Calculated properties

Tl<sub>2</sub>TiO<sub>3</sub> (Cmcm) / HSE06 / calculated min. direct gap: 1.67 eV
2M-WS2 (C2/m) / r²SCAN+D4 / E<sub>f</sub>: -0.74 eV/atom [experimental value: WS2 (C7, P63/mmc): formation enthalpy -259.4 kJ/mol (298.15 K)]
cadmium silicon phosphide chalcopyrite, (1 1 0) surface / r²SCAN+rVV10 / ionization potential (same functional as the slab calculation): 5.58 eV / E<sub>vac</sub> − E<sub>CBM</sub> with the slab's XC functional: 4.05 eV
NdVO<sub>4</sub> (neodymium vanadate) (P6<sub>2</sub>22) / r²SCAN / calculated density: 4.17 g/cm3
CuGaI4 (I-4) / an optimally tuned hybrid (PBE-based, with a spin-orbit correction) / calculated E<sub>g</sub>,dir − E<sub>g</sub>,fund (OT hybrid functional): 0.10 eV
SnSe with 10^20.03 sodium dopant atoms per cubic centimetre, synthesized at 700 °C with the anion share set to 1 / HSE (33% exact exchange) / acceptor level above the valence band maximum: 0.00300 eV
HfO<sub>2</sub> structure no. 65565a (polar orthorhombic, atoms inserted: 1 C and 1 Zr, atoms removed: 1 Hf and 2 O, defect charge: +2) / r²SCAN / energy relative to the initial configuration: -0.07 eV
PrGaO<sub>3</sub> (praseodymium gallate) (R-3c) / r²SCAN (remark: 4f moments left out) / magnetic moment: 0.00 μB per atom
ScZnPO (R-3m), (10-14) surface / r²SCAN / ionization potential (same functional as the slab calculation): 4.64 eV / E<sub>vac</sub> − E<sub>CBM</sub> with the slab's XC functional: 3.85 eV
MgO: MgO with 1 B and 2 H added, and 1 Mg removed, in charge state +1, structure 260bcf / PBEsol / energy relative to the initial configuration: -3.44 eV
Mg<sub>3</sub>PN (Pnma), C<sub>N</sub> / r²SCAN+rVV10 / spectral width of the emission at room temperature: 0.42 eV / HR factor of the defect: 12.1
PtIrBrCl<sub>7</sub> (C222) / r²SCAN+rVV10 / magnetic moment: 0.00 μB per atom
BaIr<sub>4</sub>B<sub>4</sub> (P4<sub>2</sub>/n), (1 1 0) surface / PBE / γ<sub>surf</sub>: 1.32 J m-2
LiCu3SiS4 (Pnma) / r²SCAN+rVV10 / E<sub>f</sub>: -0.65 eV/atom
PdO<sub>2</sub> (palladium dioxide) (Pnnm), (1 1 0) surface / r²SCAN / E<sub>vac</sub> − E<sub>F</sub>: 7.53 eV
Ca<sub>2</sub>ScNbO<sub>6</sub> (R3) / r²SCAN / calculated density: 4.18 g/cm3 / decomposition energy ΔE<sub>d</sub> (compound minus competing phases): 19 meV atom⁻¹ / E<sub>coh</sub>: 6.56 eV/atom
LaGa<sub>2</sub> (P6/mmm) / PBE / V/N: 24.2 Å³ per atom [experimental value: volume 23.71 Å³/atom (diffraction)]
ZnCr<sub>2</sub>O<sub>7</sub> (zinc dichromate) (C2) / r²SCAN+U / V/N: 13.6 Å³ per atom
Hf2CuSb3 (P-4m2) / PBE / V/N: 22.0 Å³ per atom [experimental value: volume 22.03 Å³/atom (diffraction)]
BaZnF<sub>4</sub> (barium zinc fluoride) (I4<sub>1</sub>/a) / a hybrid's calculation of manganese's light (HSE06 ΔSCF on r²SCAN+U's structure, scaled to measurement) / Mn²⁺ emission energy: 2.08 eV
Tl<sub>5</sub>OBr<sub>3</sub> (I4/mcm) / HSE06 / calculated min. direct gap: 1.51 eV
K<sub>7</sub>LiSc<sub>8</sub>Cl<sub>16</sub>F<sub>16</sub> (Fmm2) / r²SCAN / magnetic moment: 0.00 μB per atom
CuS (copper(II) sulfide) (F-43m) / r²SCAN / calculated electronic band gap: 0.00 eV
Li2ZnCl4 (I-42m) / r²SCAN / calculated density: 2.25 g/cm3 / decomposition energy ΔE<sub>d</sub> (compound minus competing phases): 5 meV atom⁻¹